DFT results

intermetallic WZn2Ga in P4/mmm
functional: GGA-PBEsol
volume per atom: 14 Å3/atom

TaMo2CrN2 in P4mm
functional: SevenNet-l3i5 (machine-learned potential)
volume per atom: 12 Å3/atom

CuSCO3F3 in R-3
functional: rVV10
volume per atom: 13 Å3/atom

TiRu2IrAl2 in Cmmm
functional: HSE06 hybrid DFT
volume per atom: 14 Å3/atom

ordered Hf0.5Zr0.5Au in Pmmm
functional: DFT-LDA
volume per atom: 18 Å3/atom

RbMgBi in P4/nmm
functional: r2SCAN meta-GGA
volume per atom: 36 Å3/atom

zirconium aluminum carbide (Zr5AlC2) in P-6m2
functional: GGA-PBEsol
volume per atom: 18 Å3/atom

CaNb2O6 (calcium metaniobate) in C2/m
functional: optPBE-vdW
volume per atom: 14 Å3/atom
measured: CaNb2O6 (Pbcn): volume 12.41 Å³/atom (diffraction)

KScTeSe in P1
functional: r2SCAN meta-GGA
volume per atom: 29 Å3/atom

calcium silver zinc silicide (CaAgZnSi2) in I-4m2, (001) biaxial strain, ε = +1.5%
functional: r2SCAN meta-GGA
volume per atom: 19 Å3/atom

Hf3S2Se2Te2 in P3m1, (0001) biaxial strain, ε = -0.75%
functional: rVV10
volume per atom: 26 Å3/atom

La2HfZrGe2 in C2/m
functional: r2SCAN meta-GGA
volume per atom: 25 Å3/atom

BN (boron nitride) in Fmm2
functional: rVV10
volume per atom: 9 Å3/atom
measured: BN (F-43m): volume 5.91 Å³/atom (diffraction)

WSe2 (tungsten diselenide) in R-3m
functional: optB88-vdW
volume per atom: 21 Å3/atom
measured: WSe2 (P63/mmc): volume 20.15 Å³/atom (diffraction)

Cu2CdSnSTe3 in Cm, external pressure of 1 GPa
functional: HSE06 hybrid DFT
volume per atom: 27 Å3/atom

ordered HgSe0.8Te0.2 in R3m, -1.2% [0001] uniaxial strain
functional: r²SCAN+D3(BJ)-ATM
volume per atom: 30 Å3/atom